We ran HSE06 on the Sr-Hg-Sn compound SrHgSn [P6₃mc] (under uniaxial strain of +2% in the [0001] direction, other dimensions fixed) and found that its calculated band gap is 0.00 eV.
When CsLiCdSe₂ (cesium lithium cadmium selenide) [I4̄m2] is calculated with HSE06, the calculated band gap is 2.64 eV.
We ran HSE06 on YScS₄ (yttrium scandium sulfide) [P1̄] and found that its calculated band gap is 2.60 eV.
We ran PBEsol on Mo2CuGa [Pmmm] and found that its calculated band gap is 0.00 eV.
We ran HSE06 on ordered CdS₀.₈Se₀.₂ [Cm] (+3% [010] uniaxial strain) and found that its calculated band gap is 1.87 eV.
We ran HSE06 on BaAgZn2Ga [Imm2] and found that its calculated band gap is 0.00 eV.
We ran N12-SX on HfS2 [R-3m] and found that its calculated band gap is 1.84 eV. Experiment gives HfS2 (P-3m1) a band gap of 1.7 eV.
When ordered Sr₀.₅Ca₀.₅N₂ [C2] (under uniaxial strain of +2% in the [010] direction, other dimensions fixed) is calculated with r2SCAN, the calculated band gap is 0.00 eV.
We ran LDA on the Rh-Ni-Zn compound RhNiZn₂ [P4/mmm] and found that its calculated band gap is 0.00 eV.
When ordered Ba₀.₅Sr₀.₅TiN₂ [I4̄] is calculated with HISS, the calculated band gap is 3.48 eV.
We ran MN15-L on Li₃Cl₂At [Imm2] (+2.4% equibiaxial strain in (001)) and found that its calculated band gap is 3.40 eV.
When La2Pt2Zn [C2/m] is calculated with HSEsol, the calculated band gap is 0.00 eV.